BaNi2As2 in C2/m, monoclinic was studied in DFT (PBE), where its enthalpy of formation equals -0.7 eV/atom.

V5CrSi2 in P-4m2, tetragonal was studied in SevenNet-0 (machine-learned potential), where its enthalpy of formation equals -0.5 eV/atom.

Within SCAN, Sb3As4P in R3m, rhombohedral (remark: doubtful: it includes the strain energy of another functional's geometry) is found to have an enthalpy of formation of 0.1 eV/atom.

In3Ga3S2Se4 in Cm was studied in PBE+D3 (remark: doubtful: it includes the strain energy of another functional's geometry), where its enthalpy of formation equals -0.6 eV/atom.

AuCu2AsSe3S in Cm, monoclinic was studied in PET-OMat-S (machine-learned potential), where its enthalpy of formation equals -0.1 eV/atom.

Cu3TaSe2S2 in Cmm2, orthorhombic was studied in PET-OMAD-S+D3(BJ) (machine-learned potential), where its enthalpy of formation equals -0.5 eV/atom.

Within SevenNet-0 (machine-learned potential), G-phase Hf6Ni16Ge7 is found to have an enthalpy of formation of -0.6 eV/atom.

Within PET-OMAD-S (machine-learned potential), ordered Ge0.4Si0.6 in C2/m, monoclinic is found to have an enthalpy of formation of 0.0 eV/atom.

Within DFT-LDA, NbTaO4 in Cm (remark: doubtful: it includes the strain energy of another functional's geometry) is found to have an enthalpy of formation of -2.6 eV/atom.

Within DFT (PBEsol), Al7Ga2P3As6 in Cm, monoclinic is found to have an enthalpy of formation of -0.4 eV/atom.

Sn2GeSe6 in C2/m was studied in r2SCAN meta-GGA (remark: doubtful: it includes the strain energy of another functional's geometry), where its enthalpy of formation equals -0.3 eV/atom.

Within PET-MAD-S 1.6 (machine-learned potential), hexagonal antiperovskite Ba3NBi is found to have an enthalpy of formation of -1.0 eV/atom.

Within r2SCAN meta-GGA, ordered Hf0.5Zr0.5C in R-3m, rhombohedral is found to have an enthalpy of formation of -1.1 eV/atom.

Measurements on AlCl3 (C2/m) find a formation enthalpy of -705.5 kJ/mol (298 K, Kubaschewski thermochemical tables). aluminum chloride in C2/m, monoclinic was studied in DFT-LDA, where its enthalpy of formation equals -1.9 eV/atom.

SnSiGe4N8 in C2/m was studied in PET-OMAD-S (machine-learned potential), where its enthalpy of formation equals -0.2 eV/atom.

Within PET-OMat-S (machine-learned potential), ordered Sn0.5Si0.3Ge0.2 in R3m, rhombohedral is found to have an enthalpy of formation of 0.2 eV/atom.

Within r2SCAN meta-GGA, ordered ScAl1.5Ga0.5 in R-3m, rhombohedral is found to have an enthalpy of formation of -0.6 eV/atom.

Within DFT-LDA, ordered Sn0.5Ge0.5Se in Pmn2_1, orthorhombic is found to have an enthalpy of formation of -0.3 eV/atom.

Within DFT (PBE), a sheet of VReSeS3 is found to have an enthalpy of formation of -0.7 eV/atom.

sodium tetrafluoroaurate in I4/mcm, tetragonal was studied in DFT-LDA (remark: doubtful: it includes the strain energy of another functional's geometry), where its enthalpy of formation equals -1.9 eV/atom.

Within MS2, Hf3NiSi4 in Pm, monoclinic (remark: doubtful: it includes the strain energy of another functional's geometry) is found to have an enthalpy of formation of -0.5 eV/atom.

In the lab, NaF (Fm-3m) shows a formation enthalpy of -576.6 kJ/mol (villiaumite). Within revPBE+D3(BJ), rocksalt sodium fluoride in Fm-3m, cubic is found to have an enthalpy of formation of -2.8 eV/atom.

CoIr2Ni5Si8 in Pm was studied in LAK (remark: doubtful: it includes the strain energy of another functional's geometry), where its enthalpy of formation equals -0.4 eV/atom.

Within DFT (PBE), Y2ScGaAlN5 in Cm, monoclinic (remark: doubtful: it includes the strain energy of another functional's geometry) is found to have an enthalpy of formation of -1.3 eV/atom.